Simulation summary

Ti3SnO8 (C2/m) by rigid-ion Morse (force field) => volume per atom 11 A^3/atom
cubic perovskite strontium stannate by PBE => volume per atom 14 A^3/atom; vs observed: SrSnO3 (Pnma): volume = 13.13 Å³/atom (diffraction)
Ta2VC3 (Immm), +1.2% biaxial strain in the (001) plane by MACE-MPA-0 (machine-learned potential) => volume per atom 11 A^3/atom
Ti2Nb3CrN6 (Cm) by PET-OMat-S (machine-learned potential) => volume per atom 10 A^3/atom
Ba3TaTi2O9 (P4/mmm) by SevenNet-0 (machine-learned potential) => volume per atom 14 A^3/atom
orthorhombic TiNiSi, +1.5% uniaxial strain along [010] by MACE-MPA-0 (machine-learned potential) => volume per atom 13 A^3/atom; vs observed: unstrained TiNiSi (Pnma): volume = 13.19 Å³/atom (diffraction)
rock-salt terbium nitride, -0.8% uniaxial strain along [111] by PBE => volume per atom 15 A^3/atom; vs observed: unstrained TbN (Fm-3m): volume = 15.01 Å³/atom (diffraction)
ordered GaTe0.25Se0.5S0.25 (P3m1), -3.6% biaxial strain in the (0001) plane by r2SCAN+D4 => volume per atom 24 A^3/atom
KScSn2O6 (P4/mmm) by MACE-MPA-0 (machine-learned potential) => volume per atom 13 A^3/atom
CsKAgScCl6 (F-43m) by r2SCAN+rVV10 => volume per atom 27 A^3/atom
ordered Mg0.375Cd0.5Hg0.125Se (Pm) by revPBE+D3 => volume per atom 27 A^3/atom
NiSi (nickel monosilicide) (Cmmm) by SevenNet-l3i5 (machine-learned potential) (remark: doubtful: it relaxed to a cell whose proportions differ from the given one's by over 8%) => volume per atom 11 A^3/atom; vs observed: NiSi (Pnma): volume = 12.09 Å³/atom (diffraction)